HSE06 run on triclinic lithium lead manganese chloride Li2PbMnCl6 (space group No. 2), 120° spiral magnetic order finished: calculated electronic band gap = 4.57 eV
PBEsol run on orthorhombic intermetallic Co5RuAl6 (space group No. 65), lattice fixed to that of Rh5RuAl6 finished: bulk modulus = 113 GPa
PBEsol run on Ni finished: ρ_calc = 9.379 g/cc, average nearest-neighbour interatomic distance = 2.449 Å, length of lattice vector a = 3.464 Å, average of the 12 shortest interatomic distances from the Ni site = 2.449 Å; vs experiment: density 8.9 g/cm³ (fibre), a = 3.524 Å (powder, standard reference value, from (222) reflection, X-ray diffraction)
HSE06 run on tetragonal intermetallic RhPt8 (space group No. 139), ε_[001] = +1.5%, uniaxial finished: DOS within ~0.2 eV of E_F = 1.427 states/eV per atom, E_strain = 0.825 meV atom⁻¹, uniaxial tensile stress (negative in compression) = 1.451 GPa
vdW-DF3-opt1 run on vacancy-ordered double perovskite Cs2PtCl6 (space group Fm-3m), +1.6% uniaxial strain along [110] finished: calculated electronic band gap = 1.73 eV; vs experiment: unstrained Cs2PtCl6 (Fm-3m): optical gap 2.16 eV (powder)
r²SCAN+D3(BJ) run on monoclinic Hf2Te3OCl4 (space group No. 8) finished: calculated smallest valence-to-conduction band gap at the same k-point = 1.324 eV
RPA@r²SCAN run on tetragonal intermetallic Sc2OsAu (space group No. 123) finished: heat of formation = -0.65 eV/atom
LDA run on CrAl3 (space group I4/mmm) finished: heat of formation = -0.13 eV/atom; vs experiment: CrAl3 (phase not stated): formation enthalpy -12 kcal/mol (298 K)
PBEsol run on NiSi (space group Pmmn), +1.12% shear strain between [001] and [010] finished: reflectivity at 589 nm = 53.19 %, real refractive index (589 nm) = 3.440, imaginary part of the refractive index at 589 nm = 3.111, real refractive index (193 nm) = 1.759, imaginary part of the refractive index at 193 nm = 2.743; vs experiment: NiSi (Pnma): refractive index 2.039 (at 400 nm, polycrystalline film)
BLYP run on MgV2O4 (space group I41/amd), at 5 GPa finished: magnetic moment = 0.00 μ_B/atom
PET-OMat-S (machine-learned potential) run on trigonal intermetallic PdRu6Sn4 (space group No. 156) finished: lowest optical-branch frequency at the BZ center (negative for an imaginary mode) = 38.75 cm⁻¹
r²SCAN+rVV10 run on orthorhombic molybdenum sulfide MoS3 (space group No. 62), (001) in-plane biaxial strain of +2.4%, no out-of-plane cell relaxation finished: harmonic average of the effective mass of holes over crystal directions = 1.254 m₀, E_strain = 5.018 meV atom⁻¹, mean in-plane normal stress in the tension-positive convention = 1.480 GPa
BEEF-vdW run on monoclinic C6H8N2O2 (space group No. 14) finished: calculated electronic band gap = 2.27 eV
OFR2 run on tetragonal intermetallic Ir8Ni (space group No. 139) finished: DOS within ~0.2 eV of E_F = 1.122 states/eV per atom
EAM (force field) run on tetragonal intermetallic FeCo8 (space group No. 139), ε_[110] = +2%, uniaxial finished: E_strain = 0.800 meV atom⁻¹, uniaxial tensile stress (negative in compression) = 1.560 GPa
SCAN+rVV10 run on tetragonal intermetallic ScVIr6 (space group No. 123), +0.75% shear, axes [100] and [001] finished: DOS within ~0.2 eV of E_F = 0.705 states/eV per atom
PBEsol run on trigonal niobium cobalt nickel silicide Nb3CoNi2Si3 (space group No. 156), lattice fixed to that of V3CoNi2Si3 finished: DOS within ~0.2 eV of E_F = 0.460 states/eV per atom
HSE06 run on cubic intermetallic Cu7In (space group No. 225) finished: DOS within ~0.2 eV of E_F = 0.161 states/eV per atom
r²SCAN+D3(BJ) run on trigonal aluminum tin oxide AlSnO3 (space group No. 162) finished: CBM effective mass = 0.36 m₀
PBEsol run on rhombohedral beryllium cadmium zinc sulfide Be3CdZn3S7 (space group No. 160) finished: heat of formation = -0.83 eV/atom
PBEsol run on monoclinic SrPb4Te2Se3 (space group No. 8) finished: calculated smallest valence-to-conduction band gap at the same k-point = 0.965 eV
MS1 run on CaCuAsF (space group P4/nmm), -0.5% uniaxial strain along [100] finished: DOS within ~0.2 eV of E_F = 0.289 states/eV per atom
r²SCAN+D3(BJ) run on monoclinic tantalum tungsten molybdenum sulfide TaWMoS6 (space group No. 8), (001) in-plane biaxial strain of +2%, no out-of-plane cell relaxation finished: average nearest-neighbour interatomic distance = 2.418 Å, shortest Ta–neighbor distance in the first coordination shell = 2.451 Å, d_max from Ta to its first coordination shell = 2.459 Å
MACE-MPA-0 (machine-learned potential) run on hexagonal Hf4N2AsS (space group No. 187) finished: shear modulus (VRH average) = 77.07 GPa, Hill Young's modulus E_H = 199.1 GPa, elastic stiffness c11 = 243.0 GPa, elastic stiffness c12 = 104.9 GPa, elastic stiffness c13 = 122.2 GPa, elastic stiffness c33 = 251.4 GPa
HLE16 run on orthorhombic Cu2ZnSiS2Se2 (space group No. 42), at p = 12 GPa (remark: doubtful) finished: CBM effective mass = 0.30 m₀
HSE06 run on cubic cesium potassium molybdenum bromide Cs2KMoBr6 (space group No. 225) finished: cell volume per atom = 38.0 Å³ per atom
r2SCAN run on tetragonal sodium lutetium rhodium antimonide NaLuRhSb (space group No. 93) finished: DOS within ~0.4 eV of E_F = 0.343 states/eV per atom, energy relative to the F-43m ordering = 177.9 meV atom⁻¹
r2SCAN run on BaLaNiRuO6 (space group I-4) finished: cell volume per atom = 12.5 Å³ per atom
HSE06 run on triclinic intermetallic FePt3Ni2 (space group No. 1), chemically ordered, Cm (remark: doubtful: it includes the strain energy of another functional's geometry) finished: energy relative to the C2/m ordering = -37.22 meV atom⁻¹
r2SCAN run on Fe13Ir3 (space group P4/mmm) finished: magnetic moment = 2.42 μ_B/atom
HSE06 run on trigonal Nb3WC2N2 (space group No. 156) finished: calculated electronic band gap = 0.00 eV
HSE06 run on hexagonal intermetallic La6CoSn2 (space group No. 189), (0001) plane strained biaxially by -1.5% finished: calculated electronic band gap = 0.00 eV